Formula & Symmetry & Functional & Remark & Result & expt. \\
\hline
Li2AgHF2 & P-3m1, No. 164 & DFT (PBEsol) & - & C11 101.2 GPa; C12 35.57 GPa; C13 33.53 GPa; C33 130.6 GPa; C44 -8.37 GPa & - \\
intermetallic MnFePd3Ni3 & P-4m2, No. 115 & SevenNet-l3i5 (machine-learned potential) & - & C11 187.3 GPa; C12 195.9 GPa; C13 130.3 GPa; C33 195.7 GPa; C44 56.55 GPa & - \\
cubic Heusler Ni2MnGa & - & CHGNet 0.3.0 (machine-learned potential) & - & C11 122.9 GPa; C12 135.1 GPa; C44 45.59 GPa & C11 = 152 GPa (L2_1), C12 = 143 GPa (ultrasonic velocities at room temperature), C44 = 102 GPa (ultrasonic velocities at room temperature) \\
bcc Ti & - & DFT (PBE) & doubtful: the cell is unstable against strain in DFT & C11 92.82 GPa; C12 114.7 GPa; C44 40.98 GPa & - \\